| formula | space group | system | method | remark | result | expt. |
|---|---|---|---|---|---|---|
| hexagonal AuBCa | P-6m2 | fixed CaIrB cell | HSE06 | - | density of states within about 0.2 eV of the Fermi level 0.465 states/eV per atom | - |
| trigonal PtS2Se2Sn | P-3m1 | (0001) plane strained biaxially by -1% | r2SCAN+D3(BJ) | - | strain normal to the (0001) plane 1.387 % | - |
| hexagonal CrRh2 | P63/mmc | (11-20) plane strained biaxially by -1% | r²SCAN | - | density of states within about 0.2 eV of the Fermi level 0.738 states/eV per atom; energy relative to the unstrained cell 4.797 meV/atom; mean in-plane stress, positive in tension -5.882 GPa | - |
| Al4CO4 | Cmc21 | - | HSE06 | - | formation energy -2.40 eV per atom | formation enthalpy -2303 kJ/mol (powder, 298.15 K, vapour pressure measurements) |
| tetragonal AlCo2Ge | P4/mmm | fixed Co2AlSi cell | r²SCAN | - | density of states within about 0.2 eV of the Fermi level 0.239 states/eV per atom; mean Fermi velocity 7.212 10⁵ m/s; spin polarisation near the Fermi level 49.02 %; largest spin moment on one atom 0.741 μB | - |
| rhombohedral magnesium germanium nitride | R-3m | - | r²SCAN | - | calculated band gap 0.72 eV | MgGeN2 (Pna21): band gap 4.28 eV (film, optical transmittance) |
| orthorhombic Ir2ScZr | Cmmm | - | rev-vdW-DF2 | - | formation energy -0.91 eV per atom | - |
| hexagonal Cu2LaNi3 | P6/mmm | (0001) plane strained biaxially by +1.2% | PET-OMat-S (machine-learned potential) | - | lowest optical phonon at the zone centre (negative if imaginary) 51.63 cm⁻¹ | - |
| cubic HgRu2V | Fm-3m | under an applied pressure of 10 GPa | LDA | - | lowest optical phonon at the zone centre (negative if imaginary) 131.6 cm⁻¹ | - |
| tetragonal AuCuHgS4Sn | I-4 | - | r²SCAN | - | volume 22.7 Å³ per atom | - |
| tetragonal Co2Si3V | P-4m2 | - | PET-OMat-S (machine-learned potential) | without LO-TO splitting | highest zone-center phonon 378 cm⁻¹ | - |
| Ca2Sn3As | Cm | - | SevenNet-l3i5 (machine-learned potential) | - | shear modulus (Hill average) 10.39 GPa; Young's modulus (Hill average) 28.55 GPa; highest zone-centre vibration of the computed cell 191.3 cm⁻¹; energy of mixing from CaSn2 and CaAs2 in the Cmcm structure -11.07 meV/atom; Poisson's ratio (Hill average) 0.374; longitudinal speed of sound in a polycrystal 3.165 km/s | - |
| tetragonal GeLi2MgTe4 | I-4 | (001) plane strained biaxially by +1% | r2SCANh | - | calculated smallest direct gap 2.181 eV | - |
| cubic BeTe4Zn3 | P-43m | - | GGA-PBEsol | - | volume 26.4 Å³ per atom | - |
| monoclinic CdCu2O8V2Zn | C2/m | (001) plane strained biaxially by +3% | HSE06 | - | calculated smallest direct gap 2.705 eV | - |
| rhombohedral BeHgS4Zn2 | R3m | - | GGA-PBEsol | - | electron effective mass 0.16 electron masses | - |